Simulation summary

crystal & symmetry & system & functional & volume [Å³/atom] & lab value \\
\hline
Hf$_2$In$_3$Mg$_3$Zr$_4$ & P$\bar{1}$ & - & r²SCAN & 21.6 & - \\
ordered WS$_{1.25}$Se$_{0.75}$ & P3m1 & P = 1.5 GPa & r2SCAN+D3(BJ) & 18.3 & - \\
CsCl-type cobalt monosilicide & - & -0.5% axial strain in the [001] direction & DFT-LDA & 10.2 & - \\
silver hexafluorotitanate & P$\bar{3}$1m & - & HSE & 15.1 & - \\
Si$_2$Ti$_2$V & P4/mbm & +1% axial strain in the [110] direction & HISS & 14.1 & - \\
C15 LaPt2 & Fd-3m & - & vdW-DF3-opt1 & 19.6 & volume 19.43 Å³/atom (diffraction) \\
AuGa$_6$La & P4/mmm & - & GGA-PBEsol & 19.3 & - \\
AgMgPtZr & F$\bar{4}$3m & - & HISS+SOC & 17.9 & - \\
P2O2S & P-3m1 & - & r²SCAN & 15.8 & - \\
AlAsIn$_3$P$_3$ & Amm2 & - & r2SCAN+D3(BJ)-ATM & 24.7 & - \\
As$_5$GaIn$_6$P$_2$ & R3m & - & r²SCAN & 26.9 & - \\
Ta$_2$TiW$_2$ & P$\bar{1}$ & - & PET-OMat-S (machine-learned potential) & 17.1 & - \\
SnP & R3m & - & r2SCAN+rVV10 & 26.6 & - \\
CaPd$_2$Zn$_2$ & I4/mmm & - & r2SCAN+SOC & 18.7 & - \\
In$_2$IrMg$_4$Pt & P$\bar{6}$m2 & - & SCAN+rVV10 & 18.8 & - \\
Au$_2$CuPSe$_4$ & I$\bar{4}$ & - & MACE-MPA-0 (machine-learned potential) & 23.7 & - \\